Calculated properties

rock-salt potassium bromide, at 4 GPa by GW (G0W0 from LDA) -> calculated band-gap energy 7.34 eV [expt.: KBr (rock-salt, Fm-3m) at ambient pressure: band gap 7.5 eV (approximate)]
wurtzite magnesium telluride, +0.8% biaxial strain in the (11-20) plane by r2SCAN+rVV10 -> calculated direct band gap 3.047 eV [expt.: unstrained MgTe (β, wurtzite, P63mc): band gap 3.49 eV (direct)]
Mo3Pd in #221 by MACE-MPA-0 (machine-learned potential) -> bulk modulus B_0 237 GPa
CsKH6SnO6 in R3 by r2SCAN (remark: doubtful) -> orientationally averaged effective hole mass (harmonic average) 4.434 m0
γ-titanium aluminide in #123 by LDA (remark: without LO-TO splitting) -> highest phonon wavenumber at q = 0 (without LO–TO splitting) 318 1/cm
beta-Si3N4 in P63/m by GFN1-xTB (tight binding) -> volume per atom 11.3 A^3/atom [expt.: volume 10.39 Å³/atom (200 K, diffraction)]
PbZn2PSb in #99, at 4 GPa by LDA -> volume per atom 22.0 A^3/atom
Cu2AuIn in #216, at 8 GPa by PBEsol+D3(BJ) -> DOS near E_F (about ±0.2 eV) 0.248 states/eV per atom, avg. Fermi velocity v_F 13.22 10⁵ m/s